Compound; Symmetry; System; Functional; Remark; Result; lab value
MnCd3O4; Pmmm; -; HSE12s; doubtful; calculated band gap 0.98 eV; -
wurtzite CdS; P6_3mc; -; vdW-DF-cx; -; calculated smallest direct gap 1.258 eV; band gap 2.42 eV
RhPdO2 delafossite; -; -3% [11-20] uniaxial strain; DFT (r2SCAN); without LO-TO splitting; highest zone-center phonon 675 cm-1; unstrained RhPdO2 (delafossite, R-3m): highest zone-centre phonon 664 cm⁻¹ (A1g, highest of Raman-active modes only, Raman scattering)
B3P2Sb; Imm2; +2.4% uniaxial strain along [100]; DFT (r2SCAN); -; calculated smallest direct gap 1.038 eV; -
BaPt3Cu2; P6/mmm; -; hybrid DFT (HSE06); -; calculated band gap 0.00 eV; -
RbCuTe; P6_3/mmc; lattice parameters set to KCuTe values; LDA (VWN); -; calculated band gap 0.64 eV; -
LaSc2In; P4/mmm; -; DFT (r2SCAN); -; elastic Debye temperature 260.5 K; -
NbAlCo4; F-43m; -; PET-OMat-S (machine-learned potential); without LO-TO splitting; highest zone-center phonon 386 cm-1; -
Cd2Zn5S5Te2; R3m; -; hybrid DFT (HSE06); -; "calculated smallest direct gap 1.028 eV; hole mass (harmonic mean over directions) 0.332 m_e"; -
LiBSiS4; I-4; -; DFT (r2SCAN); -; hole mass (harmonic mean over directions) 0.621 m_e; -
BaLi2AlS4; I222; on the lattice of BaAg2AlS4; r2SCAN+SOC; -; density of states within about 0.2 eV of the Fermi level 0.980 states/eV per atom; -
B8 AlAs; -; -2.4% (0001) biaxial strain; optB88-vdW; doubtful; energy relative to the unstrained cell 10.16 meV/atom; -
MgTiRuIr; F-43m; -2% (111) biaxial strain; OFR2; -; "density of states within about 0.2 eV of the Fermi level 0.669 states/eV per atom; mean Fermi velocity 4.549 10⁵ m/s; energy relative to the unstrained cell 13.07 meV/atom; mean in-plane stress, positive in tension -7.182 GPa"; -
NaRbK2OI2; I4mm; -; SevenNet-l3i5 (machine-learned potential); -; volume 35.5 Å³/atom; -
CoPdAgIn; Pmmm; lattice parameters set to PtPdAgIn values; DFT (r2SCAN); -; magnetic moment 0.46 μB/atom; -
VMoAs2; P-3m1; -; LAK; -; formation energy -0.31 eV/atom; -
ScPOTeSe2; P1; -; hybrid DFT (HSE06); -; "transverse speed of sound in a polycrystal 1.657 km/s; elastic Debye temperature 184.9 K"; -
zinc-blende MgO; -; -; DFT (LDA); -; "shear modulus (Hill average) 47.46 GPa; Young's modulus (Hill average) 127.1 GPa; elastic constant C11 158.2 GPa; elastic constant C12 118.8 GPa; elastic constant C44 84.18 GPa"; MgO (cubic, Fm-3m): shear modulus 130.3 GPa, Young's modulus 300 GPa (polycrystal, 293 K)
HfPbGe2O8; Pmmm; -; r2SCAN+rVV10; -; electron effective mass 0.23 m_e; -
AcLuTe3; Cmcm; -; DFT-PBEsol; -; lowest optical phonon at the zone centre (negative if imaginary) 42.54 cm⁻¹; -
MoCu6Zn; P4/mmm; -; DFT-PBEsol; -; volume 12.2 Å³/atom; -
GaBiO4; Cmmm; -; DFT-PBEsol; -; "shear modulus (Hill average) 74.63 GPa; Young's modulus (Hill average) 195.2 GPa; Poisson's ratio (Hill average) 0.308; longitudinal speed of sound in a polycrystal 5.794 km/s; transverse speed of sound in a polycrystal 3.053 km/s; elastic Debye temperature 445.8 K"; -
Li3Cl2At; Imm2; -; rev-vdW-DF2; -; elastic Debye temperature 159.7 K; -
LaAuSb2; P4/nmm; -; PET-MAD-S 1.6 (machine-learned potential); -; volume 26.4 Å³/atom; volume 25.66 Å³/atom (diffraction)
ordered GeS0.25Se0.25Te0.5; R3m; -; DFT (r2SCAN); -; volume 25.1 Å³/atom; -
ordered Sn0.125Ge0.25Si0.625; Pmm2; -2.4% (100) biaxial strain; PET-OMat-S (machine-learned potential); -; "energy relative to the unstrained cell 13.34 meV/atom; mean in-plane stress, positive in tension -3.887 GPa"; -
RhAl3; Cmcm; -; DFT-PBEsol; -; "lowest optical phonon at the zone centre (negative if imaginary) 126.5 cm⁻¹; electron-phonon coupling constant λ 0.373; electrons' mean free path at 300 K 9.357 nm"; -
ScRuCo2C; P4/mmm; -1% (001) biaxial strain; PET-OMat-S (machine-learned potential); -; lowest optical phonon at the zone centre (negative if imaginary) 140.2 cm⁻¹; -
α-cristobalite SiO2; P41212; -1% biaxial strain in the (110) plane; DFT-PBEsol; without LO-TO splitting; highest zone-center phonon 1172 cm-1; unstrained SiO2 (P41212): highest zone-centre phonon 1196 cm⁻¹ (powder, infrared spectroscopy)
SrNbO3; I4/mcm; -; DFT (r2SCAN); -; "lattice constant a 5.683 Å; lattice constant c 8.109 Å; density 5.795 g/cm³; mean distance to the nearest neighbour 2.158 Å"; -
Ca3SeSi2C; Cmmm; -; TM; -; formation energy -0.47 eV/atom; -
Hf4N4At3Br; Fmm2; -; HSE06+D3(BJ); -; formation energy -1.68 eV/atom; -